- Hg4ZnMgS2Se4 (#8): PET-OMat-S (machine-learned potential) arithmetic mean of the Voigt and Reuss shear moduli 16.06 GPa, modulus of elasticity (Hill average) 43.24 GPa, VRH Poisson's ratio 0.346, polycrystalline longitudinal sound velocity 3.263 km/s, v_t (polycrystal) 1.582 km/s, θ_D from the mean sound velocity 175.5 K
- BiTaO4 (I41/amd): AM05 atomic volume 15.8 Å^3/atom; vs observed: BiTaO4 (Pnna): volume = 13.72 Å³/atom (diffraction)
- BiCa8AsTe4Br2 (#21): PET-OMat-S (machine-learned potential) atomic volume 31.6 Å^3/atom
- FePTe (#14): r²SCAN computed direct band gap 1.082 eV
- TiPrGe (#129): r²SCAN largest local spin magnetic moment μ_spin 2.147 μB
- sodium manganese dioxide (#13), uniaxial [001] strain of +0.75%: GGA-PBEsol atomic volume 10.7 Å^3/atom; vs observed: unstrained NaMnO2 (C2/m): volume = 10.70 Å³/atom (diffraction)
- Hg5MgS2Te4 (#156), under biaxial strain of +2.4% in the (0001) plane: TM computed energy gap 0.00 eV
- Al2LuYO6 (#164): r²SCAN atomic volume 11.5 Å^3/atom
- Y4Ir3Au (P4/mmm), +1% uniaxial strain along [100]: r²SCAN (remark: doubtful) DOS near E_F (about ±0.2 eV) 0.419 states/eV per atom
- C6H4ClBi3 (P-1): r2SCAN+D3(BJ) atomic volume 17.1 Å^3/atom
- BiLaZn2O6 (#148), [11-20]–[1-100] shear strain: +1.8%: GGA-PBEsol electron effective mass m* 0.46 mₑ
- InGaAl5P7 (R3m), +2% biaxial strain in the (0001) plane: PET-OMat-S (machine-learned potential) atomic volume 22.3 Å^3/atom
- NbCuO3 (#14): r²SCAN minimum first-shell distance around O 1.887 Å, maximum distance from O to its first-shell neighbors 2.184 Å
- In2BiScO6 (#187), keeping the YBiIn2O6 lattice: LAK computed energy gap 1.62 eV
- Ga3Al3Ag8 (#6), Pm ordering, 42% unlike pairs: rMS-RPBEl (remark: doubtful: it includes the strain energy of another functional's geometry) heat of formation -0.06 eV/atom
- IrFeMn4Ta2 (#6): HSE (remark: not the ground state) total magnetic moment per atom 1.77 μB/atom
- ZnCd3S2Te2 (#156): Stillinger-Weber (force field) arithmetic mean of the Voigt and Reuss shear moduli 27.50 GPa, modulus of elasticity (Hill average) 70.45 GPa, C11 87.97 GPa, C12 34.50 GPa, C13 34.54 GPa, C33 100.5 GPa
- GeSi5 (C222): evGW0@r2SCAN computed energy gap 1.04 eV
- Cs6TeSO8F2 (#216), under biaxial strain of +1.5% in the (111) plane: HSE electron effective mass m* 0.75 mₑ
- LuScRh2Te2 (P-4m2): DFT-LDA computed energy gap 0.16 eV
- RaAg2SiSe4 (I222): PET-MAD-S 1.6 (machine-learned potential) (remark: doubtful: it relaxed to a cell whose proportions differ from the given one's by over 8%) B_0 43 GPa
- Zr3TiS4Se4 (#156), uniaxial [1-100] strain of -0.5%: HSEsol computed energy gap 0.78 eV
- Sn5SiGe6 (P3m1), -1% biaxial strain in the (0001) plane: PET-OMAD-S (machine-learned potential) atomic volume 26.9 Å^3/atom
- AlInPAs (#156): GGA-PBEsol directional harmonic mean hole mass ⟨1/m_h*⟩⁻¹ 0.179 mₑ
- CoSi2 (P6/mmm): GGA-PBEsol heat of formation 0.24 eV/atom; vs observed: CoSi2 (Fm-3m): formation enthalpy = -24.6 kcal/mol (298 K)
- BiPd5 (#67): r²SCAN B_0 153 GPa
- Ti2Te (#63): GGA-PBEsol DOS near E_F (about ±0.2 eV) 0.867 states/eV per atom
- C12H12Cl12 (P-1): DSH computed energy gap 8.15 eV
- PdRuAs (#216): AM05 heat of formation -0.21 eV/atom
- Pd8GdLa3Cd4 (#166): PET-OMat-S (machine-learned potential) heat of formation -0.68 eV/atom
- Zn2Pu (#227): PET-OMat-S (machine-learned potential) polycrystalline longitudinal sound velocity 2.908 km/s, v_t (polycrystal) 1.565 km/s, θ_D from the mean sound velocity 195.0 K
- OsMoKO6 (#149): DFT-LDA DOS near E_F (about ±0.2 eV) 0.617 states/eV per atom, spin polarization near the Fermi level 10.80 %, largest local spin magnetic moment μ_spin 0.721 μB